First-principles data

orthorhombic Sr2Ga2Bi (Cmmm), +1% equibiaxial strain in (001) by HSEsol+SOC -> computed E_gap 0.0 eV
tetragonal Ce3Ni2B2N3 (I4/mmm), +0.5% equibiaxial strain in (001) by HSE -> computed E_gap 0.0 eV
Ag2ZrWO6 (R3) by HSE -> computed E_gap 3.7 eV
La3CeCu2O8 (Amm2) by HSE -> computed E_gap 0.0 eV
monoclinic La4Zn4Al3In (Pm), uniaxial ε_[100] = -2.25%, ε⊥ = 0 by r²SCAN -> computed E_gap 0.0 eV
tetragonal Pb3CGe2 (P-4m2) by DFT-LDA -> computed E_gap 0.0 eV
hexagonal ZnGa2HfO6 (P-6m2) by rev-vdW-DF2 -> computed E_gap 0.0 eV
Hf4GaSe8 (F-43m) by HSE12 -> computed E_gap 0.0 eV
monoclinic Cr2MoTe6 (C2/m), using the V2MoTe6 cell parameters by r2SCAN+rVV10 (remark: doubtful) -> computed E_gap 0.0 eV
rhombohedral AgI3 (R-3m), under 3 GPa pressure by CAM-B3LYP -> computed E_gap 3.1 eV
orthorhombic Gd2YMn4Sn4 (Immm) by MS0 (remark: not the ground state) -> computed E_gap 0.0 eV
trigonal GaAl4BSb6 (P3m1) by MGGAC (remark: doubtful: the gap is so narrow that the bands may be crossed or inverted) -> computed E_gap 0.1 eV
NiCrSb2 (P63/mmc), on the lattice of NiWSb2 by PBEsol+DMFT -> computed E_gap 0.0 eV
tetragonal RuPt3 (P4/nmm), under 10 GPa pressure by revTPSS -> computed E_gap 0.0 eV
triclinic SnSiGeO6 (P1), +1.6% equibiaxial strain in (010) by WC -> computed E_gap 3.0 eV
scheelite-type BaWO4 (I41/a), +4.5% shear strain between [001] and [110] by optB88-vdW -> computed E_gap 4.7 eV
Ga4AlN3As2 (Cm) by r2SCAN+SOC -> computed E_gap 0.0 eV
ScCrB4 (Cmmm) by DFT-LDA -> computed E_gap 0.0 eV
Sn4Pb (P-3m1) by PBEsol+D3 -> computed E_gap 0.0 eV
orthorhombic Fe3PtNi4 (Pmmm), -0.5% [100] uniaxial strain by GGA-PBEsol -> computed E_gap 0.0 eV
trigonal MgZnO2 (P3m1), +3% [11-20] uniaxial strain by rSCAN -> computed E_gap 2.3 eV [expt.: MgZnO2 (alloy, P63mc): band gap = 4.5 eV (film)]
tetragonal TiRh (P4/mmm) by WC -> computed E_gap 0.0 eV [expt.: TiRh (phase not stated): band gap = 0 eV (a metal, no gap)]
cubic W (wolfram) (Fd-3m), under biaxial strain of +2.25% in the (001) plane, other dimensions fixed by MN12-SX -> computed E_gap 0.0 eV [expt.: unstrained W (Im-3m): band gap = 0 eV (a metal, no gap)]
orthorhombic BaPbTi2O6 (Pmm2) by HSE12 -> computed E_gap 3.7 eV
monoclinic Cs2K2Zn4Sb3P (Cm), uniaxial ε_[001] = +2.4%, ε⊥ = 0 by HSE -> computed E_gap 0.6 eV
monoclinic Ni2ZnSi2 (C2/m) by r²SCAN -> computed E_gap 0.0 eV
trigonal CaPdPO6 (P312), -2.4% equibiaxial strain in (0001) by HSE -> computed E_gap 0.0 eV
hexagonal trinickel nitride, under biaxial strain of +3% in the (10-10) plane, other dimensions fixed by PBEsol+DMFT -> computed E_gap 0.0 eV
tetragonal PtAgRu6 (P4/mmm) by HSE -> computed E_gap 0.0 eV
TiS2Br2 (C2/m) by CAM-B3LYP -> computed E_gap 5.0 eV
trigonal SiC (carborundum) (P3m1), -1% equibiaxial strain in (11-20) by evGW0@r2SCAN -> computed E_gap 2.7 eV [expt.: unstrained SiC (phase not stated): band gap = 3.26 eV]
trigonal Ir2Rh3Ag (P3m1), -1.5% [0001] uniaxial strain by r²SCAN -> computed E_gap 0.0 eV